First-principles data

Pb2ZrTiO6 in P4/mmm by MACE-MPA-0 (machine-learned potential) → lowest optical phonon at the zone centre (negative if imaginary) -214.4 cm⁻¹
GdAgS2 in R3m by DFT (LDA) → net moment 1.75 μB per atom
Ga2Al3 in C2/m, -3.6% biaxial strain in the (001) plane, other dimensions held by PET-MAD-S 1.6 (machine-learned potential) → energy relative to the unstrained cell 22.60 meV/atom, mean in-plane stress, positive in tension -6.806 GPa
GaIn$_2$PAs$_2$ in P3m1, #156 by DFT-PBEsol → volume 25.4 Å³ per atom
CuGaCl$_4$ in P2/m, #10 by PBEsol+D3(BJ) (remark: doubtful) → hole mass (harmonic mean over directions) 4.843 m_e
WMoS$_4$ in P-6m2, #187, +2.25% (0001) biaxial strain, out-of-plane dimension fixed by PET-OMat-S+D3(BJ) (machine-learned potential) → lowest optical phonon at the zone centre (negative if imaginary) 22.91 cm⁻¹
ordered In<sub>0.5</sub>Ga<sub>0.5</sub>AlO<sub>3</sub> in Cm by DFT-PBEsol → calculated smallest direct gap 2.766 eV
InAlMgO$_4$ in R3m, #160, [11-20]–[0001] shear strain: +3% by DFT-PBE → mean electron mass 0.30 electron masses
zinc-blende MnTe, at 3 gigapascals by DFT-PBE → volume 29.9 Å³ per atom [experiment: MnTe (P63/mmc) at ambient pressure: volume 25.08 Å³/atom (diffraction)]
W$_2$Mn$_3$As$_4$ in P6$_3$/mmc, #194 by DFT-PBE → largest spin moment on one atom 3.150 μB
LaY$_2$N$_3$ in P-3m1, #164 by DFT-PBEsol → elastic constant C44 107.0 GPa, Poisson's ratio (Hill average) 0.228, longitudinal speed of sound in a polycrystal 6.761 km/s, transverse speed of sound in a polycrystal 4.013 km/s, elastic Debye temperature 530.7 K
TiWSi$_4$ in Cmmm, #65 by MACE-MPA-0 (machine-learned potential) → energy of formation -0.42 eV per atom
rutile-type SiO$_2$, at 2 gigapascals by HSE06@PBE → calculated band gap 7.63 eV [experiment: SiO2 (P42/mnm) at ambient pressure: optical gap 8.75 eV (single crystal, 290 K, optical absorption threshold)]
Hf3PtSi4 in Pm by DFT-PBEsol → density of states within about 0.2 eV of the Fermi level 0.342 states/eV per atom
Zr$_2$Si$_3$C$_3$Sn$_2$ in R3m, #160 by DFT (LDA) → density of states within about 0.2 eV of the Fermi level 0.390 states/eV per atom
A7 Sb, +2.4% (0001) biaxial strain, out-of-plane dimension fixed by DFT-PBEsol → mean distance to the nearest neighbour 2.963 Å, shortest distance from Sb to its first shell of neighbours 2.963 Å, longest distance from Sb to its first shell of neighbours 3.361 Å
Bi$_2$Te$_3$, 2D sheet by DFT-HSE06 → calculated band gap 1.40 eV
Li$_2$AgCl$_3$ in Immm, #71 by MACE-MPA-0+D3(BJ) (machine-learned potential) (remark: without LO-TO splitting) → top optical phonon 295 cm⁻¹
Cs$_2$CuAsBr$_6$ in Fm-3m, #225 by DFT-PBEsol → volume 30.0 Å³ per atom
SnPt$_3$Se$_8$ in C2/m, #12, biaxial ε$_∥$ = +2%, (100) plane by PBE+D3(BJ) → volume 21.2 Å³ per atom
GeVCSn in Pmm2, #25 by revPBE → calculated band gap 0.00 eV
Ta$_2$O$_5$ in I4/mmm, #139, at 2.5 gigapascals by DFT-PBEsol → volume 18.3 Å³ per atom [experiment: Ta2O5 (Pmmm) at ambient pressure: volume 12.73 Å³/atom (diffraction)]
HfSiO$_4$ in F-43m, #216 by DFT-PBE → energy of formation -3.15 eV per atom [experiment: HfSiO4 (hafnon (zircon structure), I41/amd): formation enthalpy -2050.6 kJ/mol (298 K, drop solution calorimetry)]
PbTiS4 in Cmmm by DFT-PBEsol → energy of formation -0.52 eV per atom
NaTiNBr in R3m, #160, biaxial ε$_∥$ = +3%, (0001) plane by SCAN → calculated band gap 0.00 eV
HfNbO₄ in P4̄m2 by DFT (LDA) → density of states within about 0.2 eV of the Fermi level 0.651 states/eV per atom
CdZnO$_2$ in P-4m2, #115, -1.5% uniaxial deformation along [100] by DFT (LDA) → energy relative to the unstrained cell 0.700 meV/atom, uniaxial stress, positive in tension -1.240 GPa
Cd$_8$Se$_7$Te in C2/m, #12 by r2SCAN+rVV10 → calculated band gap 0.00 eV
In$_3$Ga$_2$Sb$_5$ in R3m, #160, biaxial ε$_∥$ = -1%, (0001) plane by DFT (LDA) → volume 30.9 Å³ per atom
antifluorite Mg$_2$Ge in Fm-3m, #225 by vdW-DF-cx → bulk modulus 52 GPa [experiment: bulk modulus 54.6 GPa (single crystal, from measured single-crystal elastic constants)]
Cu$_2$Al$_2$Se$_3$Te in C2, #5, +1.6% strain along the [100] axis, no transverse cell relaxation by DFT-PBEsol → hole mass (harmonic mean over directions) 0.303 m_e
W$_5$GeSi$_9$ in Imm2, #44, -3.6% uniaxial deformation along [010] by PET-OMAD-S (machine-learned potential) → energy relative to the unstrained cell 19.25 meV/atom, uniaxial stress, positive in tension -12.78 GPa